Simulation summary

HfSSe (P2/m), +1.5% biaxial strain in the (100) plane / PBE+D3(BJ) / theoretical smallest direct gap: 0.689 eV
TiSiO4 (P2_1), on the lattice of GeSiO4 / LDA / theoretical smallest direct gap: 4.061 eV
Sb4S3Te3 (R3m) / HSE06 (remark: doubtful: the step to a band edge, which was taken from another method's bands, may not hold here) / theoretical smallest direct gap: 0.245 eV
K2BiNbO6 (Fm-3m) / HSE06@PBE / theoretical smallest direct gap: 1.833 eV
Ge (P4_32_12) / LDA / theoretical smallest direct gap: 0.453 eV
Al3PAs2 (Cmc2_1), -1.5% uniaxial strain along [010] / rSCAN / theoretical smallest direct gap: 2.368 eV
BiSbSTe2 (R3m) / HSE06@PBE / theoretical smallest direct gap: 0.178 eV
cubic SrTiO3 (Pm-3m), +4.5% biaxial strain in the (001) plane, other dimensions held / HSE06 / theoretical smallest direct gap: 3.478 eV [observed: unstrained SrTiO3 (cubic perovskite, Pm-3m): smallest direct gap 3.77 eV (single crystal, 300 K, spectroscopic ellipsometry)]
Ca2PbBr6 (P-3m1) / HSE06 / theoretical smallest direct gap: 4.376 eV
YTaBr7Cl (P1), -1.2% biaxial strain in the (100) plane / HSE06 / theoretical smallest direct gap: 2.528 eV
rutile ZnF2 (P42/mnm), +3% uniaxial strain along [001], other dimensions held / r2SCAN / theoretical smallest direct gap: 4.362 eV [observed: unstrained ZnF2 (P42/mnm): band gap 7.0 eV]
Sn2ScTaO6 (Fm-3m), at 5 GPa / r2SCAN / theoretical smallest direct gap: 2.203 eV